| compound | symmetry | system | method | remark | V/N [A^3/atom] | experimental value |
|---|---|---|---|---|---|---|
| CdSn3O4 | C2/m, no. 12 | +3.6% (001) biaxial strain | rev-vdW-DF2 | - | 17.1 | - |
| auricupride (Cu3Au) | - | -0.8% (001) biaxial strain | BLYP | - | 14.3 | unstrained Cu3Au (Pm-3m): volume = 13.08 Å³/atom (diffraction) |
| Al3YLa2O9 | Cmmm, no. 65 | -0.8% (001) biaxial strain | PBE | - | 10.7 | - |
| SrSn2Sb2 | P-3m1 | - | optB88-vdW | - | 35.8 | - |
| ordered MoS1.5Se0.5 | P-3m1, no. 164 | - | GFN1-xTB (tight binding) | doubtful: it relaxed to a cell whose proportions differ from the given one's by over 8% | 18.5 | - |
| TiSiO4 | Cmmm | - | vdW-DF-cx | - | 9.2 | - |
| Ti4C3N | Pm-3m, no. 221 | +1.5% [001] uniaxial strain | PBEsol | - | 9.8 | - |
| Na2SeO | P-6m2, no. 187 | under 2.5 GPa pressure | BLYP | - | 18.9 | - |
| ordered PtGe0.25Si0.75 | R3m, no. 160 | - | PBE | - | 15.5 | - |
| AgNaN2O4 | Cm, no. 8 | - | SevenNet-l3i5+D3(BJ) (machine-learned potential) | doubtful: it relaxed to a cell whose proportions differ from the given one's by over 8% | 13.3 | AgNaN2O4 (F222): volume = 14.32 Å³/atom (diffraction) |
| Ti2ZrHfSi8 | Cm, no. 8 | - | PET-OMAD-S (machine-learned potential) | - | 15.0 | - |
| ZnCd2F2Br4 | Immm | - | PBEsol | - | 27.0 | - |
| B8 magnesium telluride | - | - | PBEsol | - | 25.8 | MgTe (P63mc): volume = 32.42 Å³/atom (diffraction) |
| RuCoPdSi6 | I4mm | +1.2% biaxial strain in the (110) plane | PBE | - | 14.8 | - |
| anatase-type tin(IV) oxide | - | - | rigid-ion Morse (force field) | - | 13.2 | SnO2 (P42/mnm): volume = 11.91 Å³/atom (diffraction) |
| Hg3Pb3STe5 | Pmmm, no. 47 | - | SevenNet-0 (machine-learned potential) | - | 31.3 | - |